(331) Cs₂AgBiBr₆ double perovskite surface by r²SCAN+rVV10 -> surface energy σ 0.3 J/m2
orthorhombic Ca2 Sn1 (Pnma) by HSE06 hybrid DFT -> volume 32 Å³/atom
hexagonal O2 S1 Sc2 (P6₃/mmc) by r2SCAN meta-GGA -> volume 14 Å³/atom; vs lab value: volume = 13.43 Å³/atom (diffraction)
tetragonal N2 Si1 Zn1 (I4̄2d) by r2SCAN meta-GGA -> bulk modulus K 217 GPa
hexagonal N2 Ti3 Zn1 (P6₃/mmc) by GGA-PBEsol -> ω_log 19.9 meV, λL (clean limit) 89 nm, clean-limit coherence length 2915 nm, spread of SC gap Δ(k) over the FS 397 %, λ × mean-squared phonon energy 393 meV²
rhombohedral Te1 Th2 Zn2 (R3̄m) by r²SCAN+rVV10 -> bulk modulus K 83 GPa
tetragonal Ag2 Ge1 Mg1 Se4 (I4̄) by Boltzmann equation in r²SCAN -> fraction of the phonon thermal conductivity carried by interband tunneling at 300 K (r2SCAN BTE) 24.82 %, r2SCAN Boltzmann-transport lattice thermal conductivity anisotropy (highest/lowest direction) at 300 K 1.19, smallest principal value of the lattice thermal conductivity tensor at 300 K from the Boltzmann transport equation with r²SCAN 0.46 W/mK, mean phonon Γ/ω at 300 K (r2SCAN BTE) 6.02 %, κl,avg (300 K, phonon BTE, r2SCAN) 0.52 W/mK
trigonal Bi2 S5 Sr2 (P3̄m1) by HSE06, with r²SCAN's spin-orbit correction -> computed band gap energy Eg of the photodiode material 1.19 eV
Ni6GeSb (P-6m2) by r2SCAN meta-GGA -> total magnetic moment per atom 0.0 μB per atom
Ca2GeSiN4 (Pc), temperature: 900 by r2SCAN meta-GGA -> κL along c at 900 K (r2SCAN-BTE) 5.32 W/mK
In2GeTe (I-42d) by r2SCAN meta-GGA -> electron-phonon coupling strength calculated with r2SCAN at a hole concentration of 0.05 per atom 0.318, r2SCAN ωln for hole doping of 0.05 per atom 9.4 meV, anisotropic Tc at a doping of 0.05 holes per atom (r2SCAN) 0.0 K, superconducting critical temperature Tc at a hole concentration of 0.05 per atom in r2SCAN 0.0 K
monoclinic In1 Sc1 Te3 (C2/m) by HSEsol -> volume 32 Å³/atom